DFT results

| Compound | Symmetry | System | Functional | Remark | Result | measured |
|---|---|---|---|---|---|---|
| La₂Ir₂I | P6₃/mmc | - | PET-OMat-S (machine-learned potential) | - | lowest ω_opt(Γ) (< 0 if imaginary) 19.01 cm-1 | - |
| ordered Mg₀.₅Zn₀.₅O | R3̄m | - | DFT-LDA | - | computed smallest direct gap 2.940 eV | Mg0.5Zn0.5O (alloy, P63mc): band gap 4.5 eV (film) |
| antiperovskite Co₃InN | - | - | PET-OMat-S (machine-learned potential) | - | heat of formation -0.07 eV atom⁻¹ | - |
| magnetite (ferrosoferric oxide) | Fd3̄m | - | r2SCAN meta-GGA | not the ground state | electronic density of states near the Fermi level (within about 0.4 eV) 0.433 states/eV per atom; electron spin polarization in an energy window around EF -99.78 %; max. atomic spin moment ms 3.841 μ_B | ordered moment 3.82 μB (for Fe, A site, polarized neutron diffraction) |
| Na₃BN₂ | P2₁/c | +1.6% (100) biaxial strain | revTPSS | - | electron band mass 0.44 m₀ | - |
| double perovskite caesium silver indium bromide | Fm3̄m | - | PBE+D3 | - | cell volume per atom 34.8 Å^3/atom | - |
| YScIn₂N₄ | Pm | - | DFT (PBEsol) | - | direction-averaged hole mass mh (harmonic mean) 0.645 m₀ | - |
| titanium(IV) oxide(B) | C2/m | pressurized to 2 GPa | GFN1-xTB (tight binding) | without LO-TO splitting | top zone-centre optical mode 758 cm-1 | TiO2 (C2/m): highest zone-centre phonon 857 cm⁻¹ (nanostructure, Raman spectroscopy) |
| Ba3Zr2HfO9 | P-3m1 | - | MACE-MPA-0 (machine-learned potential) | - | cell volume per atom 15.2 Å^3/atom | - |
| La₂PbSnO₆ | R3̄ | +1% (0001) biaxial strain | MACE-MPA-0+D3(BJ) (machine-learned potential) | - | energy relative to the unstrained structure 2.491 meV per atom; mean in-plane normal stress in the tension-positive convention 2.435 GPa | - |
| Ba₂Zn₃As₂O₂ | I4/mmm | +3% biaxial strain in (100), no Poisson relaxation | DFT (PBEsol) | - | mean in-plane normal stress in the tension-positive convention 3.952 GPa | - |
| β-GaSe | P63/mmc | +2% biaxial strain in the (0001) plane, other dimensions held | DFT-LDA | - | computed band-gap energy 0.41 eV | unstrained GaSe (hexagonal, P63/mmc): band gap 2.09 eV |
| silver metaborate | I4̄2d | - | MACE-MPA-0 (machine-learned potential) | - | heat of formation -1.50 eV atom⁻¹ | - |
| gamma-CuBr | F-43m | -1% biaxial strain in the (111) plane | r2SCAN meta-GGA | - | computed band-gap energy 0.91 eV | unstrained CuBr (zinc blende, F-43m): band gap 3.05 eV (298 K) |
| HfSi₂O₆ | C222 | -0.8% (100) biaxial strain | PET-OMat-S (machine-learned potential) | - | energy relative to the unstrained structure 0.989 meV per atom; mean in-plane normal stress in the tension-positive convention -1.154 GPa | - |
| HfPtS2Se2 | C2/m | - | PBE+D3(BJ) | - | cell volume per atom 21.1 Å^3/atom | - |